Within HSE06 hybrid DFT, RbKCu2F6 (#83) is found to have a computed least direct gap of 4.69 eV and a density of 4.23 g/cm³. AuVO4 (#15) was studied in DFT (PBE), where its net magnetic moment equals 0.00 μB per atom. UIr2Si2 (#139) was studied in r2SCAN meta-GGA, where its bulk modulus equals 187 GPa. Within r2SCAN0, HeCs2SiF6 (Immm) is found to have a computed band gap of 10.26 eV. Within DFT (PBE), LaCoSi (P4/nmm) is found to have a density of 6.23 g/cm³, an energy above competing phases of -71 meV/atom, a cohesive energy of 5.29 eV/atom and a states at Fermi level of 0.45 per eV per atom. Within r2SCAN meta-GGA, MnP-type iron arsenide is found to have a volume of 14.0 Å³ per atom. When it is measured, the volume is 13.81 Å³/atom (diffraction). Within r2SCAN meta-GGA, Ba3SrCuO5 (#44) is found to have a largest atomic moment of 0.43 μB, a magnetisation of 0.00 T and a lead of parallel spins over the best other order of -69 meV per magnetic atom. Within r2SCAN meta-GGA, Ba2Ce2Mg2N5 (#164) (remark: the magnetic order is undecided) is found to have a largest atomic moment of 0.32 μB, a magnetisation of 0.05 T, a size of the spin polarisation at Fermi level of 75 % and a lead of parallel spins over the best other order of 0.0 meV per magnetic atom.